DFT results

crystal & space group & system & observed & theory & result \\
\hline
orthorhombic lithium palladium oxide Li$_2$PdO$_2$ & Immm & - & - & RPBE & lowest optical phonon frequency at Γ (imaginary shown as negative) 215.1 cm-1 \\
NaTaS3 & Cc & at 2 GPa & - & r²SCAN & theoretical density 4.782 g/cm^3; mean nearest-neighbor separation 2.423 Å; closest interatomic contact involving tantalum 2.219 Å \\
triclinic Be$_4$I$_5$Br$_3$ & P1 & at 0.5 GPa & - & PBE+D3(BJ) & volume per atom 30 Å3/atom \\
tetragonal intermetallic Rh$_2$Cu & I4/mcm & - & - & LDA & net magnetization 0.4 μB per atom \\
trigonal Pb$_2$SiGe$_3$ & P3m1 & - & - & GGA-PBEsol & formation energy 0.3 eV per atom \\
rhombohedral tin germanide SnGe$_4$ & R3m & under biaxial strain of -1.2% in the (010) plane & - & GGA-PBE & E$_{strained}$ − E$_{unstrained}$ 3.166 meV/atom; average in-plane stress (tensile positive) -1.473 GPa \\
KFeGe3O8 & P-1 & - & - & PBE+U & volume per atom 17 Å3/atom \\
orthorhombic AgGaSeS & I2$_1$2$_1$2$_1$ & under biaxial strain of -2% in the (001) plane & AgGaSeS (alloy, I-42d): band gap 2.33 eV (nanostructure, UV-vis absorption edge extrapolation) & PBE0@PBE & calculated E$_g$^dir 2.527 eV \\
Fe6GaSn & P-6m2 & - & - & SevenNet-l3i5 (machine-learned potential) & lowest optical phonon frequency at Γ (imaginary shown as negative) 76.71 cm-1 \\
spinel Y$_2$CdS$_4$ & - & - & - & optB88-vdW & formation energy -1.9 eV per atom \\
hexagonal Sc$_2$PdO$_3$S & P-6m2 & in the unit cell of Sc$_2$CuO$_3$S & - & GGA-PBE & calculated electronic band gap 0.0 eV \\
cubic nickel antimonide NiSb & Fm-3m & - & NiSb (P63/mmc): volume 17.28 Å³/atom (diffraction) & MACE-MPA-0 (machine-learned potential) & volume per atom 18 Å3/atom \\
rhombohedral strontium nickel lead oxide SrNi$_3$Pb$_4$O$_{12}$ & R3 & - & - & r²SCAN & largest atomic spin magnetic moment 1.640 μB \\
cubic SnSiO$_4$ & F-43m & - & - & B3LYP & calculated electronic band gap 4.8 eV \\
tetragonal CsKBrI & P4mm & under biaxial strain of +2% in the (100) plane & - & GGA-PBEsol & c 7.618 Å; theoretical density 3.296 g/cm^3; mean nearest-neighbor separation 3.404 Å; shortest Cs nearest-neighbour distance 3.552 Å; longest Cs–neighbour distance in the first coordination sphere 3.825 Å; out-of-plane strain normal to (100) -1.686 % \\
orthorhombic CaTiO$_3$ & - & under biaxial strain of +2% in the (001) plane & unstrained CaTiO3 (Pnma): volume 11.17 Å³/atom (298 K, diffraction) & rigid-ion Morse (force field) & volume per atom 12 Å3/atom \\
hexagonal mercury cadmium sulfide HgCd$_2$S$_3$ & P6$_3$mc & - & - & MACE-MPA-0 (machine-learned potential) & volume per atom 27 Å3/atom \\
tetragonal lead zirconium titanium oxide Pb$_2$ZrTiO$_6$ & I4mm & - & - & GGA-PBE & volume per atom 14 Å3/atom \\
tetragonal NaLaHfZrO$_6$ & I-4 & - & - & r²SCAN & formation energy -3.6 eV per atom \\
SiGe & Pmma & +2.4% biaxial strain in the (100) plane & - & Tersoff (force field) & volume per atom 22 Å3/atom \\
trirutile CoSb$_2$O$_6$ & - & - & volume 11.14 Å³/atom (diffraction) & PBE+U & volume per atom 12 Å3/atom \\
hexagonal lanthanum nickel carbide LaNi$_4$C & P6/mmm & - & - & GGA-PBE & calculated E$_{CBM}$ − E$_{VBM}$ over the mesh k-points only (may exceed the true E$_g$, taken as 0 if below 0.1 eV) 0.00 eV \\
trigonal B$_3$NPAs & P3m1 & - & - & LDA & calculated electronic band gap 0.4 eV \\
monoclinic intermetallic CoPd$_2$Au$_2$Cu & Pm & under biaxial strain of +2% in the (001) plane & - & GGA-PBE & longest Pd–neighbour distance in the first coordination sphere 2.904 Å; out-of-plane strain normal to (001) -1.758 % \\